Crystal	Space group	measured	Functional	Volume [Å³/atom]
monoclinic Cd6 S2 Se3 Te1	#8	-	PET-OMAD-S (machine-learned potential)	27.8
Ge	-	volume 22.64 Å³/atom (298 K, diffraction)	r²SCAN	22.9
orthorhombic Cd1 Hg2 S3	#36	-	GGA-PBE	26.6
rutile HfO2	P42/mnm	HfO2 (P21/c): volume 11.53 Å³/atom (diffraction)	MACE-MPA-0 (machine-learned potential)	12.7
SnSi2Ge3	I-4m2	-	GGA-PBEsol	23.6
cubic ordered Si0.125Ge0.875	#215	-	PET-OMat-S (machine-learned potential)	23.4
Sr2LaTaAs4	C2/m	-	GGA-PBE	26.7
monoclinic N3 Si1 Y1 Zn1	#9	-	GGA-PBEsol	12.2
rhombohedral Al3 Ga1 O12 Sc4	#146	-	SevenNet-l3i5 (machine-learned potential)	10.5
trigonal B1 In2 P1 Sb2	#156	-	GGA-PBE	26.8
orthorhombic Ga2 In1 N4 Sc1	#47	-	SevenNet-0 (machine-learned potential)	11.2
tetragonal Fe1 La1 Pt1 Si2	#119	-	MACE-MPA-0 (machine-learned potential)	17.4
high quartz (SiO2)	-	volume 13.23 Å³/atom (diffraction)	SevenNet-0+D3(BJ) (machine-learned potential)	13.8
trigonal Cu3 Pd1 Zn2	#164	-	PET-MAD-S 1.6 (machine-learned potential)	12.7
SrCaZrTiO6	I-4	-	rigid-ion Morse (force field)	12.7
orthorhombic K2 S3	#36	volume 27.08 Å³/atom (diffraction)	PET-MAD-S 1.6 (machine-learned potential)	27.3
orthorhombic Cd1 Hg1 Te3 Zn1	#44	-	GGA-PBEsol	31.9
monoclinic Ge3 Ir2 Pd3 Pt1	#6	-	GGA-PBEsol	14.9
Cd4MgZn3Se3Te5	Pm	-	PET-OMat-S (machine-learned potential)	30.9
orthorhombic Co1 Si1 Ti1	#62	-	DFT-LDA	12.3
B2PN	Cm	-	GGA-PBEsol	8.5
orthorhombic O8 Si1 Ti3	#71	-	rigid-ion Morse (force field)	9.9
orthorhombic La1 Mn1 Si2	#63	volume 18.86 Å³/atom (293 K, diffraction)	PET-OMat-S (machine-learned potential)	18.6
2H-MoTe2	-	volume 24.96 Å³/atom (diffraction)	DFT-LDA	24.8